Calculated properties

Sn2LaKO6 in P4/mmm, #123
functional: DFT-r2SCAN
remark: without LO-TO splitting
highest-frequency Γ mode without LO–TO splitting: 759 cm^-1

TaCo2 in Fd-3m
functional: SevenNet-0 (machine-learned potential)
remark: without LO-TO splitting
highest-frequency Γ mode without LO–TO splitting: 311 cm^-1

TiSiC2 in P6_3mc, #186, -1.5% biaxial strain parallel to (0001)
functional: PET-MAD-S 1.6 (machine-learned potential)
remark: without LO-TO splitting
highest-frequency Γ mode without LO–TO splitting: 833 cm^-1

MoSiC2 in P3m1
functional: PET-MAD-S 1.6 (machine-learned potential)
remark: without LO-TO splitting
highest-frequency Γ mode without LO–TO splitting: 763 cm^-1

cuprite Cu2O, +0.8% biaxial strain parallel to (110)
functional: DFT-PBE
remark: without LO-TO splitting
highest-frequency Γ mode without LO–TO splitting: 610 cm^-1
experimental value: unstrained Cu2O (Pn-3m): highest zone-centre phonon = 79 meV (Γ4- (Γ15-) mode)

InBN2 in P3m1
functional: DFT-PBEsol
remark: without LO-TO splitting
highest-frequency Γ mode without LO–TO splitting: 1136 cm^-1

SnCuO2 in P4mm, #99
functional: DFT (LDA)
remark: doubtful: it relaxed to a cell whose proportions differ from the given one's by over 8%; without LO-TO splitting
highest-frequency Γ mode without LO–TO splitting: 550 cm^-1

rock-salt TiN in Fm-3m, #225, under 12 GPa
functional: DFT (LDA)
remark: without LO-TO splitting
highest-frequency Γ mode without LO–TO splitting: 593 cm^-1

Cd2SnS3 in P-3m1
functional: PET-OMat-S (machine-learned potential)
remark: without LO-TO splitting
highest-frequency Γ mode without LO–TO splitting: 236 cm^-1

cubic ZrPbO3
functional: PET-MAD-S 1.6 (machine-learned potential)
remark: without LO-TO splitting
highest-frequency Γ mode without LO–TO splitting: 551 cm^-1

TaZrTi2Si4 in Pmmm
functional: PET-MAD-S 1.6 (machine-learned potential)
remark: without LO-TO splitting
highest-frequency Γ mode without LO–TO splitting: 399 cm^-1

WLiCsO4 in F-43m, #216
functional: DFT-r2SCAN
remark: without LO-TO splitting
highest-frequency Γ mode without LO–TO splitting: 993 cm^-1

AlCu3 in P4/mmm, #123, ε_[001] = -1.5%, uniaxial
functional: PET-OMat-S (machine-learned potential)
remark: without LO-TO splitting
highest-frequency Γ mode without LO–TO splitting: 284 cm^-1

GaAgCd4O6 in P2/m, #10
functional: MACE-MPA-0 (machine-learned potential)
remark: without LO-TO splitting
highest-frequency Γ mode without LO–TO splitting: 455 cm^-1

AlB2-type TiB2 in P6/mmm, at 8 GPa
functional: DFT-PBEsol
remark: without LO-TO splitting
highest-frequency Γ mode without LO–TO splitting: 934 cm^-1

CaCsI2Br in Pmmm, #47, -2% biaxial strain parallel to (001)
functional: DFT-PBEsol
remark: without LO-TO splitting
highest-frequency Γ mode without LO–TO splitting: 261 cm^-1

AlInO3 in R-3c, #167
functional: DFT-PBEsol
remark: without LO-TO splitting
highest-frequency Γ mode without LO–TO splitting: 703 cm^-1

TiNa4P2O9 in Cmme, #67
functional: PET-OMAD-S (machine-learned potential)
remark: without LO-TO splitting
highest-frequency Γ mode without LO–TO splitting: 1147 cm^-1

ordered Ge0.75Si0.25 in P3m1, #156, ε_[0001] = -1%, uniaxial
functional: GFN1-xTB (tight binding)
remark: without LO-TO splitting
highest-frequency Γ mode without LO–TO splitting: 325 cm^-1

AgCsF2 in P4/mmm, #123
functional: DFT-PBE
remark: without LO-TO splitting
highest-frequency Γ mode without LO–TO splitting: 257 cm^-1

Na2Nb2O3Se3 in R3
functional: MACE-MPA-0 (machine-learned potential)
remark: without LO-TO splitting
highest-frequency Γ mode without LO–TO splitting: 532 cm^-1

rock-salt NaBr in Fm-3m, +1.5% biaxial strain in the (111) plane, other dimensions held
functional: DFT-PBE
remark: without LO-TO splitting
highest-frequency Γ mode without LO–TO splitting: 118 cm^-1
experimental value: NaBr (Fm-3m): highest zone-centre phonon = 135 cm⁻¹ (film, far-infrared transmission)

Si3As4 in P31c, #159, -3.6% equibiaxial strain in (0001), other strain components zero
functional: DFT-PBEsol
remark: without LO-TO splitting
highest-frequency Γ mode without LO–TO splitting: 429 cm^-1

ordered Cd0.5Mg0.5Se in P3m1, #156
functional: DFT-PBEsol
remark: without LO-TO splitting
highest-frequency Γ mode without LO–TO splitting: 270 cm^-1

Ga2BeO4 in P2_1/m, #11, +3.6% biaxial strain parallel to (001)
functional: DFT-PBE
remark: without LO-TO splitting
highest-frequency Γ mode without LO–TO splitting: 797 cm^-1

SnCSi2O8 in Immm, #71
functional: DFT-PBEsol
remark: without LO-TO splitting
highest-frequency Γ mode without LO–TO splitting: 953 cm^-1

ZrGeO4 in Cmmm, #65
functional: DFT-PBEsol
remark: without LO-TO splitting
highest-frequency Γ mode without LO–TO splitting: 781 cm^-1
experimental value: ZrGeO4 (I41/a): highest zone-centre phonon = 802 cm⁻¹ (powder, Raman spectroscopy)

WHf3C4 in R-3m, #166
functional: SevenNet-0 (machine-learned potential)
remark: without LO-TO splitting
highest-frequency Γ mode without LO–TO splitting: 656 cm^-1

2H-AlCuO2 in P6_3/mmc, #194
functional: DFT-PBEsol
remark: without LO-TO splitting
highest-frequency Γ mode without LO–TO splitting: 834 cm^-1
experimental value: AlCuO2 (delafossite 3R, R-3m): highest zone-centre phonon = 773 cm⁻¹ (powder, 300 K, Raman spectroscopy)

WS2 in P6_3/mmc, #194, +1.6% equibiaxial strain in (0001), other strain components zero
functional: PBE+D3(BJ)
remark: without LO-TO splitting
highest-frequency Γ mode without LO–TO splitting: 430 cm^-1
experimental value: WS2 (P63/mmc): highest zone-centre phonon = 438 cm⁻¹ (at 300 K, by infrared reflectance, on a pressed pellet)

In2Zr3Pb3N2 in P-4m2, #115
functional: PET-MAD-S 1.6 (machine-learned potential)
remark: without LO-TO splitting
highest-frequency Γ mode without LO–TO splitting: 534 cm^-1

Sb2SeTe2, sheet, -0.5% biaxial strain in its plane
functional: SevenNet-l3i5 (machine-learned potential)
remark: without LO-TO splitting
highest-frequency Γ mode without LO–TO splitting: 176 cm^-1